[PBEsol] orthorhombic magnesium titanium trioxide (space group Cmcm): bulk modulus = 180 GPa; vs measured: MgTiO3 (R-3): bulk modulus 161 GPa (single crystal, high-pressure single-crystal X-ray diffraction)
[CHGNet 0.3.0 (machine-learned potential)] Sr2FeZnO6 (space group Fm-3m): bulk modulus = 115 GPa
[PET-MAD-S 1.6 (machine-learned potential)] triclinic PdGaBr6 (space group P-1) (remark: doubtful): bulk modulus = 31 GPa
[r2SCAN] YScCO (space group R-3m): bulk modulus = 141 GPa
[MEAM (force field)] tetragonal Co3Ni2 (space group P4/mmm): bulk modulus = 204 GPa
[PBEsol] trigonal NaAlTe2 (space group P-3m1): bulk modulus = 38 GPa
[MACE-MPA-0 (machine-learned potential)] orthorhombic NbCo2Al6 (space group Fmmm): bulk modulus = 137 GPa
[MACE-MPA-0 (machine-learned potential)] orthorhombic SnPbGe2 (space group Pmc2_1): bulk modulus = 39 GPa
[MACE-MPA-0 (machine-learned potential)] tetragonal YSn3 (space group I4/mmm): bulk modulus = 53 GPa
[PET-OMat-S (machine-learned potential)] tetragonal CdSn4Se5 (space group I4/mmm): bulk modulus = 44 GPa
[rev-vdW-DF2] InSe2 (space group P-3m1): bulk modulus = 54 GPa
[MACE-MPA-0 (machine-learned potential)] Ti4MoCu3 (space group P4/mmm): bulk modulus = 127 GPa